Formula & Space group & System & measured & Method & Remark & Result \\
\hline
AlLiS$_{2}$(11$\bar{2}$0) surface & P3m1, #156 & d$_{slab}$ = 11.3 Å & - & HSE06@PBE & - & computed smallest direct gap 3.533 eV \\
BaO$_{6}$SbTa(11$\bar{2}$0) surface & P312, #149 & d$_{slab}$ = 8.1 Å & - & DFT (PBEsol) & - & surface energy 1.01 J/m2 \\
In2TeSe & R3m & sheet, 1 layer & - & HSE06@PBE & doubtful & electron affinity 3.87 eV \\
PbSe$_{2}$Ta(11$\bar{2}$0) surface & P$\bar{6}$m2, #187 & d$_{slab}$ = 10.2 Å & - & SevenNet-0 (machine-learned potential) & - & surface energy 0.53 J/m2 \\
FeB-type TiSi & Pnma & (100) surface, 6.5 Å film & - & PET-OMat-S (machine-learned potential) & - & surface energy 2.28 J/m2 \\
Cr$_{2}$S$_{4}$Ti(001) surface & C2/m, #12 & d$_{slab}$ = 10.6 Å & - & AM05 & - & density of states within about 0.2 eV of the Fermi level 0.715 states/eV per atom; spin polarisation near the Fermi level 25.56 %; largest spin moment on one atom 1.484 μB \\
BaO$_{6}$SnSrTi & F$\bar{4}$3m, #216 & - & - & mBJ & - & computed band gap 3.34 eV \\
ZrO2 & P42/nmc & (100) surface, 9.0 Å film & bulk ZrO2 (tetragonal, P42/nmc): band gap = 5.78 eV (direct) & HSE06@PBE & - & computed band gap 4.85 eV \\
CdCl2 & R-3m & sheet, 1 layer & bulk CdCl2 (R-3m): band gap = 6.4 eV (single crystal, near-normal-incidence reflectance) & WC & - & computed band gap 3.86 eV \\
Zr & - & (10-10) film, roughly 11 Å in thickness, outermost Zr sites occupied by Ti & - & DFT (PBE) & - & work function 3.35 eV \\
BiBrO$_{4}$Sc$_{2}$ & P4/mmm, #123 & - & - & DFT (PBE) & - & elastic constant C13 53.12 GPa; elastic constant C33 151.1 GPa; elastic constant C44 4.99 GPa; Poisson's ratio (Hill average) 0.387 \\
BCNb$_{3}$ & Pmc2$_{1}$, #26 & - & - & PET-OMAD-S (machine-learned potential) & - & formation energy -0.52 eV/atom \\
B$_{2}$NP(11$\bar{2}$0) surface & R3m, #160 & d$_{slab}$ = 5.8 Å & - & optB88-vdW & doubtful: it includes the strain energy of another functional's geometry & surface energy 0.19 J/m2 \\
CdIn$_{2}$Mg$_{2}$O$_{8}$Si & Cm, #8 & - & - & DFT (PBE) & - & formation energy -2.02 eV/atom \\
Al$_{2}$GaInO$_{6}$ & Cm, #8 & - & - & DFT (PBE) & - & hole mass (harmonic mean over directions) 3.266 m_e \\
HfN$_{4}$Sr$_{2}$Zr(010) surface & C2/m, #12 & d$_{slab}$ = 8.3 Å & - & DFT-LDA & - & electron affinity 1.93 eV \\
Al$_{4}$CuRu(100) surface & I422, #97 & d$_{slab}$ = 5.9 Å & - & DFT (PBEsol) & - & surface energy 1.87 J/m2 \\
HfSe$_{2}$ & - & sheet & - & HSE06 hybrid DFT & - & computed band gap 1.32 eV \\
CaMo$_{2}$O$_{8}$Pb & I$\bar{4}$, #82 & neutral H interstitial defect, periodic cell with 24 atoms & - & r2SCAN+rVV10 & - & net spin moment of the cell 1 μB; largest spin moment on one atom 0.413 μB \\
AsLiSe$_{2}$ & Cc, #9 & - & volume = 21.74 Å³/atom (100 K, diffraction) & PW91 & - & volume 22.4 Å³/atom \\
Ta & - & (110) film, about 9 Å thick, with Nb for the outermost Ta & - & DFT (PBEsol) & - & density of states within about 0.2 eV of the Fermi level 1.204 states/eV per atom \\
GaSe & - & neutral Ga vacancy in a sheet, periodic cell with 36 atoms & - & DFT (PBEsol) & doubtful & net spin moment of the cell 0.489 μB; largest spin moment on one atom 0.013 μB \\
La2ScS3 & Immm & - & - & SCAN & doubtful: it includes the strain energy of another functional's geometry & formation energy -2.25 eV/atom \\
MoSe$_{2}$Te$_{2}$Ti & P3m1, #156 & neutral Se on the Mo site, relative to the pure elements, supercell of 24 atoms & - & rVV10 & doubtful: it includes the strain energy of another functional's geometry & formation energy 3.80 eV \\
Al$_{2}$GeLi$_{2}$O$_{12}$Si$_{3}$ & P1, #1 & - & - & rigid-ion Morse (force field) & - & bulk modulus 143 GPa \\
Ba$_{3}$H$_{12}$Li$_{2}$Na$_{2}$Sr & P$\bar{4}$m2, #115 & neutral Li on the Na site, periodic cell with 40 atoms & - & DFT (PBE) & - & mean outward shift of the defect site's first shell of neighbours -0.141 Å; largest shift of a host atom 0.172 Å \\
Mo$_{2}$W(001) surface & Fmmm, #69 & d$_{slab}$ = 13.3 Å & - & LDA (VWN) & doubtful: it includes the strain energy of another functional's geometry & surface energy 3.26 J/m2 \\
Co$_{6}$Ge$_{2}$Si$_{4}$Zr & P3m1, #156 & - & - & PET-OMat-S (machine-learned potential) & - & shear modulus (Hill average) 114.8 GPa; Young's modulus (Hill average) 286.1 GPa; highest zone-centre vibration of the computed cell 449.5 cm⁻¹; energy of mixing from ZrCo6Ge6 and ZrCo6Si6 in the P6/mmm structure -5.184 meV/atom; Poisson's ratio (Hill average) 0.247; longitudinal speed of sound in a polycrystal 6.879 km/s \\
Al$_{3}$Ga$_{2}$InS$_{4}$Te$_{4}$ & Pm, #6 & - & - & PET-OMat-S (machine-learned potential) & - & volume 26.2 Å³/atom \\
Ba$_{2}$Cu$_{2}$LaO$_{8}$Ta & P4/mmm, #123 & neutral Cu vacancy, periodic cell with 28 atoms & - & r2SCAN meta-GGA & - & density of states within about 0.4 eV of the Fermi level 0.239 states/eV per atom \\
Al$_{4}$GaSb$_{5}$(11$\bar{2}$0) surface & R3m, #160 & d$_{slab}$ = 6.5 Å & - & PBE+D3(BJ) & - & electron affinity 4.77 eV \\
PdAuSn8 & C222 & (010) surface, 11.6 Å film & - & DFT (PBEsol) & - & work function 4.10 eV \\